Simulation summary

* tungsten ruthenium phosphide WRuP2 [#31]: PBEsol length of lattice vector a 3.037 Å, b 5.799 Å, c lattice constant 6.219 Å, ρ_calc 10.52 g/cm^3, mean distance to the closest neighbouring atom 2.429 Å, shortest interatomic distance d_min 2.420 Å
* ε-In2S3: PBEsol length of lattice vector a 6.566 Å, c lattice constant 17.60 Å; vs observed: a = 6.561, c = 17.57 Å (diffraction)
* ordered Mg0.75Cd0.25O [#123], -1% biaxial strain in the (001) plane: PBEsol length of lattice vector a 4.352 Å, c lattice constant 4.431 Å
* GaBAs2 [#160]: PBEsol length of lattice vector a 3.690 Å, c lattice constant 18.48 Å, ρ_calc 5.266 g/cm^3, mean distance to the closest neighbouring atom 2.177 Å, shortest interatomic distance d_min 2.064 Å
* molybdenum rhenium sulfide MoReS4 [#12]: PBE+D3(BJ) length of lattice vector a 24.71 Å, b 3.112 Å, c lattice constant 5.447 Å, ρ_calc 6.668 g/cm^3, mean distance to the closest neighbouring atom 2.385 Å, cell angle beta (conventional cell) 102.6 deg
* ordered Ta0.25Nb0.75Ru [#65]: PBE length of lattice vector a 6.876 Å, b 12.02 Å, c lattice constant 3.087 Å, ρ_calc 11.25 g/cm^3, mean distance to the closest neighbouring atom 2.687 Å, shortest interatomic distance d_min 2.657 Å
* tungsten silicide WSi2, (110)-oriented slab, thickness ≈ 11 Å: PBEsol length of lattice vector a 4.531 Å, b 7.820 Å, mean distance to the closest neighbouring atom 2.537 Å, height difference Δz between the highest and lowest atoms 9.155 Å
* tungsten molybdenum vanadium sulfide W2MoVS8 [#25]: PBE+D3(BJ) length of lattice vector a 3.150 Å, b 11.88 Å, c lattice constant 5.462 Å
* aluminum indium oxide AlInO3 [#194]: r2SCAN length of lattice vector a 3.253 Å, c lattice constant 11.88 Å, ρ_calc 5.787 g/cm^3, mean distance to the closest neighbouring atom 1.937 Å, shortest interatomic distance d_min 1.878 Å
* osmium selenide OsSe2 [#58]: PBEsol length of lattice vector a 4.843 Å, b 5.956 Å, c lattice constant 3.800 Å, ρ_calc 10.55 g/cm^3, mean distance to the closest neighbouring atom 2.449 Å, shortest interatomic distance d_min 2.449 Å
* scandium manganese nickel phosphide ScMnNi2P2 [#26]: PBEsol length of lattice vector a 3.582 Å, b 6.851 Å, c lattice constant 6.079 Å, ρ_calc 6.216 g/cm^3, mean distance to the closest neighbouring atom 2.324 Å, shortest interatomic distance d_min 2.192 Å
* Ag2ReTcO8 [I-4]: r2SCAN length of lattice vector a 5.329 Å, c lattice constant 11.59 Å